Computed values

Compound	Space group	System	Functional	Remark	Highest zone-center phonon frequency [cm-1]	lab value
LaPO4 (lanthanum(III) phosphate)	I41/amd	-	DFT (r2SCAN)	without LO-TO splitting	1025	LaPO4 (P21/c): highest zone-centre phonon 1092 cm⁻¹ (powder, 295 K, infrared absorption)
In2PAs	P-4m2	-	DFT-PBEsol	without LO-TO splitting	296	-
MgBeO2	P3m1	-	DFT (LDA)	without LO-TO splitting	873	-
hexagonal zinc monoselenide	-	-	DFT-PBEsol	without LO-TO splitting	213	ZnSe (zinc blende, F-43m): highest zone-centre phonon 205 cm⁻¹ (powder, 300 K, Raman scattering)
Cd4HgS5	Imm2	ε_biax = +3% in the (001) plane	Stillinger-Weber (force field)	without LO-TO splitting	374	-
Ge (germanium)	P63/mmc	-	DFT-PBEsol	without LO-TO splitting	112	Ge (diamond, Fd-3m): highest zone-centre phonon 300.7 cm⁻¹ (single crystal, 298 K, Raman scattering)
hcp yttrium	-	-	DFT-PBEsol	without LO-TO splitting	151	-
Pb5Cl2Br8	P4/n	-	PET-MAD-S 1.6 (machine-learned potential)	without LO-TO splitting	191	-